First-principles data

We ran PBEsol on tetragonal PtS and found that its volume per atom is 18.3 Å^3/atom. As measured, it has a volume of 18.36 Å³/atom (diffraction). When WMo in C2/m (+1% uniaxial strain along [010]) is calculated with PBEsol, the volume per atom is 15.6 Å^3/atom. We ran AM05 on NbW₂Mo in P2/m ((001) plane strained biaxially by +2%) and found that its volume per atom is 16.2 Å^3/atom. When BaPbSn₂Se₆ in P4/mmm is calculated with PBEsol, the volume per atom is 28.8 Å^3/atom. When Hf₃Ti₄N₇ in C2/m is calculated with r²SCAN, the volume per atom is 10.5 Å^3/atom. We ran PBE on RbCuMnS₂ in I-4m2 ((001) plane strained biaxially by -3%) and found that its volume per atom is 21.3 Å^3/atom. When SrB₆ in Pm-3m (ε_[110] = -0.8%, uniaxial) is calculated with vdW-DF-C09, the volume per atom is 10.6 Å^3/atom. When Sr₂SnPbO₆ in P4/mmm is calculated with SevenNet-l3i5 (machine-learned potential), the volume per atom is 14.9 Å^3/atom. We ran PBEsol on Au2In3Sn in R-3m (R-3m order with 25% unlike pairs) and found that its volume per atom is 23.6 Å^3/atom. When W₂MoSi₆ in Fmmm (ε_[010] = -0.8%, uniaxial) is calculated with PET-OMAD-S (machine-learned potential), the volume per atom is 13.3 Å^3/atom. We ran PBE+D3(BJ) on niningerite (MgS) ((111) plane strained biaxially by +2.25%) and found that its volume per atom is 17.7 Å^3/atom. When unstrained MgS (Fm-3m) is measured, the volume is 17.61 Å³/atom (diffraction). We ran PBE on ZnCdV₂O₇ in C2 (C2 ordered phase, 100% dissimilar pairs) and found that its volume per atom is 13.6 Å^3/atom. We ran GFN1-xTB (tight binding) on TaWMo2Se8 in Pmm2 (-1.2% biaxial strain in the (010) plane) and found that its volume per atom is 18.7 Å^3/atom. We ran PBE on simple cubic As and found that its volume per atom is 21.3 Å^3/atom. In the lab, As (R-3m) shows a volume of 21.53 Å³/atom (diffraction). We ran PET-OMAD-S (machine-learned potential) on CdMg3S2Se2 in Cmm2 (+1.5% biaxial strain in the (001) plane) and found that its volume per atom is 25.0 Å^3/atom. When AlBN2 in R3m is calculated with PBE, the volume per atom is 8.3 Å^3/atom. We ran PBEsol on ScBN₂ in R3m (pressure: 1.5 GPa) and found that its volume per atom is 9.7 Å^3/atom. We ran MACE-MPA-0 (machine-learned potential) on LiBiHf₂O₆ in R3 and found that its volume per atom is 13.4 Å^3/atom. When Al₄Se₃Te₃ in P2/m ((001) plane strained biaxially by +1.5%) is calculated with PBE+D3(BJ), the volume per atom is 24.1 Å^3/atom. When CoIr₂NiSi₄ in Pm (pressure: 8 GPa) is calculated with PBE, the volume per atom is 12.9 Å^3/atom. We ran PET-OMat-S (machine-learned potential) on BaSrZrSnO₆ in F-43m (ε_[001] = -1.5%, uniaxial) and found that its volume per atom is 14.5 Å^3/atom. When Sr₂PdO₃ in Immm ((100) plane strained biaxially by -1.5%) is calculated with r²SCAN, the volume per atom is 14.9 Å^3/atom. Experimentally, unstrained Sr2PdO3 (Immm) has a volume of 15.10 Å³/atom (diffraction). We ran PET-MAD-S 1.6 (machine-learned potential) on AuInS₃ in C2/c and found that its volume per atom is 22.2 Å^3/atom. We ran PBE on In2AlSb3 in P3m1 and found that its volume per atom is 34.6 Å^3/atom.